Formula & Space group & Case & Functional & Remark & Result & lab value \\
\hline
monteponite (CdO) & - & (110) facet, 8.3 Å film & MACE-MPA-0 (machine-learned potential) & - & surface energy 1.11 J/m2 & CdO (Fm-3m): mean surface energy = 0.5 J/m² (rough surface enthalpy from heat of dissolution of powder, heat of solution calorimetry) \\
trigonal AlInNSb & P3m1 & (11$\bar{2}$0) facet, 3.9 Å film & DFT-PBEsol & - & electron affinity 3.64 eV & - \\
Sn2GeSi21 & Cm & - & PW91 & - & theoretical band gap 0.29 eV & - \\
LaYO3 & P21/m & (010) surface, 7.5 Å film & DFT-PBEsol & - & surface energy 1.17 J/m2 & - \\
triclinic AgNa$_3$Ge$_2$S$_6$ & P1 & - & DFT-PBEsol & - & mean electron effective mass 0.32 m_e & - \\
rhombohedral PbCdSTe & R3m & (11$\bar{2}$0) facet, 4.2 Å film & DFT-PBEsol & - & surface energy 0.19 J/m2 & - \\
GaTe & R3m & sheet, 4 layers & r2SCAN+D3(BJ) & doubtful & ionization energy 4.84 eV & GaTe (C2/m): ionisation energy = 4.95 eV \\
SrRuO3 & I4/mcm & - & DFT (r2SCAN) & - & net magnetic moment 0.40 μB/atom & SrRuO3 (orthorhombic distorted perovskite (GdFeO3 type), Pnma): saturation moment per atom = 0.28 μB (high-field magnetization) \\
CuInTe2 & P3m1 & (11-20) surface, 6.6 Å film & PET-MAD-S 1.6 (machine-learned potential) & - & surface energy 0.31 J/m2 & - \\
hcp Zn & - & (0001) facet, 12.0 Å film & PET-OMat-S (machine-learned potential) & - & surface energy 0.40 J/m2 & surface energy = 0.575 J/m² (hcp, single crystal, (0001) face, cleavage) \\
trigonal SiGe & P3m1 & $\mathrm{Vac_{Si}}^{×}$ defect, 36-atom cell & hybrid DFT (HSE06) & doubtful & net spin moment of the cell 0.000 μB & - \\
MnS & R-3m & neutral C interstitial, 28-atom cell & DFT-PBE & - & largest shift of a host atom 0.768 Å & - \\
InGaAs2 & P3m1 & (11-20) surface, 8.3 Å film & DFT-PBEsol & - & ionization energy 5.14 eV & - \\
3R-MoSe$_2$ & - & two-dimensional (2D) nanosheet, 1 layer & r2SCAN+D3(BJ) & - & ionization energy 5.55 eV & - \\
Hf3S4Se2 & - & Br substituting for S (site 1 of 2) in a sheet, 25% Br & MS2 & doubtful & work function 4.48 eV & - \\
hexagonal TlMo$_3$Te$_3$ & P6$_3$/m & - & DFT-PBE & - & volume 26.9 Å³/atom & volume = 25.20 Å³/atom (diffraction) \\
rhombohedral Al$_2$TeSe & R3m & two-dimensional (2D) nanosheet, 2 layers & vdW-DF-cx & - & electron affinity 4.01 eV & - \\
rock-salt AgCl & Fm-3m & (001) surface, 5.5 Å film & PBE0@PBE & - & theoretical smallest direct gap 4.599 eV & bulk AgCl (Fm-3m): smallest direct gap = 5.15 eV \\
B$_3$P$_2$N & - & two-dimensional (2D) nanosheet & DFT-PBE & - & electron affinity 3.59 eV & - \\
fcc Pt & - & - & SevenNet-0 (machine-learned potential) & - & volume 15.8 Å³/atom & volume = 15.08 Å³/atom (diffraction) \\
orthorhombic Cu$_3$Zn$_2$Ca & Cmmm & - & DFT-PBEsol & - & volume 15.4 Å³/atom & - \\
trigonal Hf$_2$Se$_3$Te & P$\bar{3}$m1 & - & optB88-vdW & - & density of states within about 0.4 eV of the Fermi level 0.174 states/eV per atom & - \\
CsCl-type PdMn & - & $\mathrm{Vac_{Pd}}^{×}$ defect, 32-atom cell, Pd-rich & MACE-MPA-0 (machine-learned potential) & - & formation energy 2.01 eV & - \\
clinosafflorite (CoAs$_2$) & - & (010) facet, 11.6 Å film & SevenNet-l3i5 (machine-learned potential) & - & surface energy 0.99 J/m2 & - \\
trigonal NbTaN & P3m1 & (11$\bar{2}$0) facet, 6.2 Å film & PET-OMAD-S (machine-learned potential) & - & surface energy 2.76 J/m2 & - \\
monoclinic WZnO$_4$ & - & (001) facet, 10.0 Å film & MACE-MPA-0 (machine-learned potential) & - & surface energy 0.92 J/m2 & - \\
trigonal Zn$_2$Mg$_2$S$_3$Se & P3m1 & (11$\bar{2}$0) facet, 9.9 Å film & DFT (r2SCAN) & - & ionization energy 6.09 eV & - \\
tetragonal AuAg$_2$Pt$_3$ & P4/mmm & - & SCAN & doubtful: it includes the strain energy of another functional's geometry & energy of mixing from PtAu and PtAg in the P4/mmm structure -37.30 meV/atom & - \\
trigonal AlGa$_2$P$_2$As & P3m1 & $\mathrm{In_{Ga}}$ defect (next to 1 As and 3 P), 1 in 8 & DFT (LDA) & - & lattice constant a 3.903 Å; lattice constant c 9.544 Å; mean distance from the doped site to its 4 nearest neighbours 2.512 Å; change in volume per atom 1.973 % & - \\
monoclinic Sn$_2$Ni$_3$Sb$_2$ & C2/m & (001) facet, 15.4 Å film & DFT-PBEsol & - & work function 4.47 eV & - \\
monoclinic ReMo$_3$S$_5$TeSe$_2$ & Pm & - & rev-vdW-DF2 & - & density 6.579 g/cm³; mean distance to the nearest neighbour 2.450 Å; lattice constant a 5.606 Å; lattice constant b 3.256 Å; lattice constant c 12.72 Å; β of the conventional cell 91.11 ° & - \\
K2PtH4 & I4/mmm & (100) surface, 5.7 Å film & DFT-PBEsol & - & surface energy 0.23 J/m2 & - \\